HSE06@PBE run on Ge2SiN4 (#11) finished: calculated energy gap = 4.14 eV
LAK run on RbO (010) surface (#71), 11.9 Å film finished: calculated energy gap = 1.54 eV
AM05 run on WSeS (#8) finished: calculated energy gap = 0.86 eV [measured: WSeS (P3m1): optical gap 1.9 eV (film, 1 layer, 0 K, photoluminescence)]
HSE06@PBE run on GeO (#129), sheet, 1 layer finished: calculated energy gap = 3.33 eV
HSE06@PBE run on In3AlN4 (Pm) finished: calculated energy gap = 1.22 eV
HSE03 run on t-ZrO2 (100) surface, 5.4 Å film finished: calculated energy gap = 3.85 eV [measured: bulk ZrO2 (tetragonal, P42/nmc): band gap 5.8 eV]
AM05 run on ordered Sn0.5Ge0.5O2 (#119) finished: calculated energy gap = 1.11 eV
HSE06 run on Ga5Al3N3As5 (P3m1) finished: calculated energy gap = 0.00 eV
HSE06@PBE run on ZrSSe (P3m1), sheet, 1 layer finished: calculated energy gap = 1.51 eV [measured: ZrSSe (P-3m1): band gap 1.46 eV (single crystal, n-type, approximate)]
r2SCAN run on TiTaGe2Si2 (#5) finished: calculated energy gap = 0.00 eV
r2SCAN run on Nb (111) surface (#229), 7.5 Å film finished: calculated energy gap = 0.00 eV [measured: bulk Nb (Im-3m): band gap 0 eV (a metal, no gap)]
r2SCAN run on Ni6PGa2 (#189) finished: calculated energy gap = 0.00 eV